DFT results

Calculations on InAl4PAs4 in R3m with DFT-PBEsol yield a bulk modulus of 71 GPa.

With hybrid DFT (HSE06), we obtain for MnNiGa in P63/mmc (remark: doubtful) a volume of 13.5 Å³ per atom.

Calculations on ordered In₀.₂₅Al₀.₅Ga₀.₂₅As₀.₅Sb₀.₅ in Pm, no. 6 (biaxially strained by -0.75% in the (010) plane) with hybrid DFT (HSE06) yield a volume of 27.0 Å³ per atom.

With r2SCAN+D4, we obtain for B1 gallium nitride a computed smallest direct gap of 3.489 eV. Experimentally, GaN (wurtzite, P63mc) has a band gap of 3.4 eV (at Γ).

With TPSS, we obtain for tetrataenite (NiFe) (uniaxial strain ε = -3% along [100]) a volume of 10.8 Å³ per atom. Experimentally, unstrained NiFe (P4/mmm) has a volume of 11.49 Å³/atom (diffraction).

Calculations on AgCd₂InS₄ in I-42m, no. 121 (biaxially strained by -3% in the (001) plane) with PET-OMat-S (machine-learned potential) yield an energy relative to the unstrained cell of 7.099 meV/atom and a mean in-plane stress, positive in tension of -1.476 GPa.

With DFT (LDA), we obtain for Ba4Te3O in Pm-3m (remark: doubtful: it includes the strain energy of another functional's geometry) an energy of mixing from BaO and BaTe in the Fm-3m structure of 337.1 meV/atom.

Calculations on Sn₂PtSe₃S₃ in P1, no. 1 with rVV10 yield an energy of formation of -0.43 eV per atom.

With PET-OMAD-S (machine-learned potential), we obtain for Ga₂AlPBi₂ in Imm2, no. 44 a bulk modulus of 50 GPa.

Calculations on half-Heusler HfPtGe in F-43m, no. 216 with PET-OMAD-S (machine-learned potential) yield an energy of formation of -1.00 eV per atom.

Calculations on PtZnSi in F-43m, no. 216 with SG4 yield a lowest optical phonon at the zone centre (negative if imaginary) of 196.6 cm⁻¹.

With PET-OMat-S+D3(BJ) (machine-learned potential), we obtain for Rb₂HfI₆ in R-3, no. 148 an energy of formation of -1.52 eV per atom.

With HSE03, we obtain for B₃Al₂As₄Sb in R3m, no. 160 a computed band gap of 0.77 eV.

With AM05, we obtain for beta1-Cu3Al in Fm-3m (remark: doubtful: it includes the strain energy of another functional's geometry) an energy of formation of -0.16 eV per atom. Experimentally, Cu3Al (phase not stated) has a formation enthalpy of -16.8 kcal/mol (298 K).

Calculations on MAX-phase Zr₂InN (+1.5% strain along [0001], no Poisson relaxation) with hybrid DFT (HSE06) yield a density of states within about 0.2 eV of the Fermi level of 0.337 states/eV per atom, an energy relative to the unstrained cell of 2.865 meV/atom and a uniaxial stress, positive in tension of 3.380 GPa.

With DFT (r2SCAN), we obtain for NaLi2InP2 in P-3m1 (remark: doubtful) a hole mass (harmonic mean over directions) of 0.808 m_e.